compound & space group & case & functional & remark & result & measured \\
\hline
Au$_2$Cu & Pnma & (010)-oriented surface, 8.0 Å thick film & vdW-DF3-opt1 & doubtful: it includes the strain energy of another functional's geometry & surface energy 1.37 J/m2 & - \\
Ga2PAs & Pmc21 & - & PBEsol & - & calculated widest gap near the Fermi level 0.993 eV; calculated gap between filled and empty levels 0.993 eV & Ga2PAs (alloy, F-43m): band gap = 2.0 eV (300 K) \\